Calculated properties

1. (100)-oriented ZnK3H5 surface (space group I4/mcm), outermost layer K, subsurface 2 H: r2SCAN surface energy 0.2 J/m²
2. (001)-oriented La5CaTe6 surface (space group C2/m), outermost layer half a layer of CaLa2, subsurface 3 Te: r2SCAN+rVV10 outer atoms move out from slab middle (La) -0.48 Å, outer atoms move out from slab middle (Ca) -0.39 Å
3. Ba2CaAl2P4 (space group C2/m), V on Al's site: r2SCAN+rVV10 with HSE06 band edges emission width at 300 K (electron capture at charge +1) 0.30 eV
4. (101)-oriented Ir4Co surface (space group I4/m), outermost layer half a layer of Co, subsurface Ir: r2SCAN moment within spheres of topmost atoms (Co) 2.17 μB
5. FeF3 (ferric fluoride) (space group Pm-3m), (111) surface, outermost layer half a layer of F, subsurface Fe, from the bulk band edges: HSE06 electron affinity 6.7 eV
6. Sr2TeF2 (space group I4/mmm), tellurium-on-fluorine antisite defect, in the growth that favours it most: r2SCAN with HSE06 band edges formation energy with Fermi level in mid gap 3.45 eV
7. BaFe2P2 (space group I4/mmm), (101) surface, ending in half a plane of Ba over Fe: r2SCAN outer atoms move out from slab middle (Ba) -0.20 Å
8. YLa3O6 (space group R-3), lanthanum self-interstitial: r2SCAN with HSE06 band edges (remark: further charges may be stable) unpaired electrons (charge +3) 0.00, unpaired electrons (charge +2) 1
9. SnAg2BaSe4 (space group I222), lanthanum dopant on a barium site, in the growth that favours it most: r2SCAN+rVV10 with HSE06 band edges (remark: further charges may be stable) formation energy with Fermi level at valence band top (charge +1) 0.80 eV, formation energy with Fermi level at valence band top (charge -1) 1.97 eV
10. CuPt3Sc4 (space group R-3m), neutral copper vacancy, Cu-rich: r2SCAN unrelaxed formation energy 0.39 eV, change of net moment 0.0 μB
11. corundum-type Nb2Mg4O9: r2SCAN volume 11 Å³ per atom [lab value: volume = 10.79 Å³/atom (diffraction)]
12. Ca2NiRuO6 (space group C2/m), (31-1) surface, ending in half a plane of O over half a plane of O and O, from the bulk band edges: HSE06 electron affinity 5.8 eV